r2SCAN+rVV10 gives K3HI2 [Pnma] a ρ_calc of 2.83 g/cm^3, a decomposition energy ΔEd (compound minus competing phases) of 32 meV/atom and a cohesive energy of 2.53 eV atom⁻¹.
r2SCAN+rVV10 gives the (113) surface of Ti2Pt2PbSn [P-4m2] a γ_surf of 2.0 J/m2.
r2SCAN+rVV10 gives Mg8MoCd7GaSn15As32 [P1] a modulus of rigidity (G) of 25 GPa and a modulus of elasticity in tension of 64 GPa.
r2SCAN gives a neutral In vacancy in In2Ti4V2N5 [P-3m1] a total magnetic moment change ΔM upon vacancy formation of 0.11 μB.
r2SCAN predicts that the Cu3TaSe2S2 (010) surface [Cmm2, No. 35] has a γ_surf of 0.6 J/m2.
PBEsol predicts that the (21-31) surface of Na3Ga3(TeO6)(AsO4)2 [P321] (remark: perhaps lowered by a distortion) has a γ_surf of 0.9 J/m2.
DD-RSH-CAM with spin-orbit coupling predicts that SiAsH [P3m1, No. 156] has a theoretical Eg^dir − Eg (DD-RSH-CAM) of 1.02 eV.
r2SCAN+rVV10 predicts that GdBi23Se30S6 [Cm, No. 8] has a theoretical energy band gap of 0.5 eV.
r2SCAN+rVV10 gives kyanite (Al2SiO5) [P-1, No. 2] an E_form of -3.3 eV atom⁻¹. In experiments on Al2SiO5 (P-1), the formation enthalpy is -2594 kJ/mol (298 K, NIST-JANAF thermochemical tables).
r2SCAN predicts that Zr2FeCo5B2 [P4/mbm, No. 127] has a ρ_calc of 8.02 g/cm^3, a decomposition energy ΔEd (compound minus competing phases) of 66 meV/atom, a cohesive energy of 5.60 eV atom⁻¹ and a DOS at the Fermi level of 0.36 per eV per atom.
r2SCAN predicts that Ni4Cu4Al [I4/mmm] has a theoretical energy band gap of 0.0 eV.
r2SCAN gives the CdZn(NH2)F3 (012) surface [P21, No. 4] a γ_surf of 0.3 J/m2.